Simulation summary

| Formula | Symmetry | Case | Theory | Remark | Calculated electronic band gap [eV] | expt. |
|---|---|---|---|---|---|---|
| α-Si<sub>3</sub>N<sub>4</sub> | - | -1.5% biaxial strain parallel to (0001) | GFN1-xTB (tight binding) | - | 5.04 | unstrained Si3N4 (P31c): optical gap 5.6 eV (powder, diffuse reflectance edge) |
| Cr3Si-type Mo<sub>3</sub>Os | - | +1.2% biaxial strain parallel to (001) | DFT-PBE | - | 0.00 | unstrained Mo3Os (A15, Pm-3n): band gap 0 eV (a metal, no gap) |
| PbZn3SeSTe2 | Cm | on the lattice of CdZn3SeSTe2 | DFT-PBE | - | 0.48 | - |
| rhombohedral CdPbSSe | R3m | - | DFT-HSE06 | - | 1.90 | - |
| tetragonal Zr<sub>2</sub>CN | P4/mmm | at the lattice parameters of Nb<sub>2</sub>CN | revPBE | - | 0.00 | - |
| trigonal ZrSnS<sub>3</sub>Se | P3m1 | -2.4% biaxial strain parallel to (0001) | PBE+D3(BJ) | - | 0.15 | - |
| tetragonal BaTiO<sub>3</sub> | P4mm | +1.2% biaxial strain parallel to (110) | DFT-r2SCAN | - | 2.20 | unstrained BaTiO3 (tetragonal, P4mm): band gap 3.3 eV |
| orthorhombic Ag<sub>3</sub>Cu<sub>3</sub>Sn<sub>2</sub> | Pmm2 | - | DFT-PBE | - | 0.00 | - |
| orthorhombic Rb<sub>2</sub>TaNbO<sub>6</sub> | Pmm2 | - | DFT-r2SCAN | - | 2.70 | - |
| monoclinic YAlO<sub>3</sub> | C2/m | - | HSE06@PBE | - | 5.82 | - |
| FeB-type TiSi | - | -3.6% strain applied along the [100] axis | DFT (LDA) | - | 0.00 | unstrained TiSi (Pnma): band gap 0 eV (metallic, no gap) |
| hexagonal BP | P-6m2 | starting from the WC-type structure | DFT (LDA) | - | 0.00 | BP (F-43m): band gap 2.0 eV (298 K) |
| tetragonal SbTiO<sub>3</sub> | P4mm | - | DFT (LDA) | not the ground state | 0.00 | - |
| rhombohedral In<sub>3</sub>ScO<sub>6</sub> | R3 | under +1.5% shear between [1-100] and [11-20] | HSE03 | - | 3.25 | - |
| tetragonal Ba<sub>2</sub>TiSnO<sub>6</sub> | P4/mmm | +0.75% strain applied along the [100] axis | DFT-PBEsol | - | 1.82 | - |
| tetragonal MoHfCN | I-4m2 | - | DFT-PBEsol | - | 0.00 | - |
| rock salt NaBr | Fm-3m | - | HSE06@PBE | - | 5.31 | band gap 7.5 eV (rock-salt, approximate) |
| monoclinic MgGa<sub>2</sub>S<sub>2</sub>Se<sub>2</sub> | C2 | +0.75% biaxial strain parallel to (001) | HSE06@PBE | - | 3.22 | - |
| monoclinic ZrTi<sub>3</sub>O<sub>8</sub> | Pm | - | rSCAN | - | 3.33 | - |
| Sr2ZrTiO6 | P4/mmm | - | mBJ | - | 2.83 | - |
| Mn2FeO3 | P2/m | -0.75% biaxial strain in the (001) plane | DFT-PBE | - | 0.00 | - |
| pyrite-type SiO<sub>2</sub> | - | under an applied pressure of 8 GPa | DFT-PBE | - | 4.40 | SiO2 (amorphous) at ambient pressure: band gap 8.9 eV (approximate) |
| GaSe | - | two-dimensional (2D) nanosheet, in-plane ε<sub>xx</sub> = ε<sub>yy</sub> = +0.75% | PBE0@PBE | - | 3.29 | - |
| orthorhombic CoNiGe<sub>2</sub> | Pmc2<sub>1</sub> | -2% biaxial strain parallel to (100) | DFT-r2SCAN | - | 0.00 | - |